Computed values

compound	space group	functional	result	measured
Zr2CuSi4(151) slab	Cmcm, no. 63	r²SCAN	γ_surf 1.78 J m⁻²	-
Cu2MgSiTe4	I-4, no. 82	r2SCAN+rVV10	net spin moment 0.00 μ_B/atom	-
NaLiZnS2	P3m1, no. 156	DD-r2SCANH with spin-orbit coupling	calculated electronic band gap 3.98 eV	NaLiZnS2 (alloy, P-3m1): band gap = 3.41 eV (UV-Vis transmission)
Sr3CaO4	I4/mmm	r²SCAN	V/N 16.4 Å3/atom	-
SiTeS	C2/m, no. 12	HSE06	net spin moment 0.00 μ_B/atom	-
La4O4SeS2	Amm2, no. 38	r²SCAN	r2SCAN Boltzmann-transport lattice thermal conductivity κl along the best-conducting direction at 300 K 8.04 W/m-K	-
YAlGeO5	Pbam, no. 55	r2SCAN with independent particles and HSE06's gap, at 589 nm	birefringence Δn at 589 nm for a photon energy below the direct gap 0.023	-
Th2CoC	Cmcm, no. 63	r²SCAN	bulk modulus B0 117 GPa	-
PrNi2B2C	I4/mmm, no. 139	r²SCAN	V/N 11.4 Å3/atom	-
CdPb7	Fm-3m, no. 225	r²SCAN	G 9 GPa; Young's modulus 26 GPa	-
double perovskite Sr2FeSbO6(001) slab	P2_1/c, no. 14	r2SCAN+U	γ_surf 1.30 J m⁻²	-
CsCl-type LiHg	Pm-3m	r²SCAN	V/N 17.9 Å3/atom	volume = 17.76 Å³/atom (diffraction)